DFT results

When GaIn₃Se₃S (space group P3m1) (-1.5% equibiaxial strain in (0001)) is calculated with r²SCAN+rVV10, the V/N is 27 Å^3/atom.
We ran DFT-PBE on Al₂ScLaO₆ (space group I4̄2m) and found that its V/N is 10 Å^3/atom.
In the lab, unstrained SnO (P4/nmm) shows a volume of 17.48 Å³/atom (diffraction). When alpha-SnO (space group P4/nmm) (+0.5% biaxial strain in the (001) plane) is calculated with r²SCAN+rVV10, the V/N is 17 Å^3/atom.
In the lab, BiNbO4 (P-1) shows a volume of 13.55 Å³/atom (diffraction). We ran DFT (r2SCAN) on BiNbO4 (space group P-1) and found that its V/N is 14 Å^3/atom.
We ran SevenNet-0 (machine-learned potential) on BiTl₂Rb (space group Fm3̄m) and found that its V/N is 35 Å^3/atom.
When MoHfN₂ (space group P3̄m1) (-0.8% equibiaxial strain in (101̄0)) is calculated with PET-OMat-S (machine-learned potential), the V/N is 11 Å^3/atom.
When Al₂Ni₂CoTi (space group P3m1) is calculated with WC, the V/N is 12 Å^3/atom.
When SrSbSe2F (space group P4/nmm) (-1.2% biaxial strain in the (001) plane) is calculated with revPBE+D3(BJ), the V/N is 23 Å^3/atom.
Experimentally, TaC (Fm-3m) has a volume of 11.04 Å³/atom (diffraction). When rock-salt tantalum(IV) carbide is calculated with DFT-PBE, the V/N is 11 Å^3/atom.
As measured, unstrained SnAu (P63/mmc) has a volume of 22.35 Å³/atom (diffraction). We ran SCAN on yuanjiangite (SnAu) (-4.5% equibiaxial strain in (112̄0)) and found that its V/N is 21 Å^3/atom.
When unstrained Zn (P63/mmc) is measured, the volume is 15.21 Å³/atom (diffraction). When hcp zinc metal (space group P6₃/mmc) (+0.75% equibiaxial strain in (112̄0)) is calculated with vdW-DF, the V/N is 16 Å^3/atom.
When SnAu₂InAg (space group P3m1) (+1.2% equibiaxial strain in (101̄0)) is calculated with DFT-PBE, the V/N is 23 Å^3/atom.
We ran DFT-PBEsol on InIrTh (space group P6̄2m) and found that its V/N is 22 Å^3/atom.
When In₅NP₃As (space group P1) (chemically ordered, P1) is calculated with GFN1-xTB (tight binding), the V/N is 25 Å^3/atom.
Experiment gives Te (P3121) a volume of 33.77 Å³/atom (diffraction). When trigonal Te (space group P3121) is calculated with PBE+D3(BJ), the V/N is 32 Å^3/atom.
We ran DFT-PBEsol on Sr₃SeTe₂ (space group P6̄m2) and found that its V/N is 34 Å^3/atom.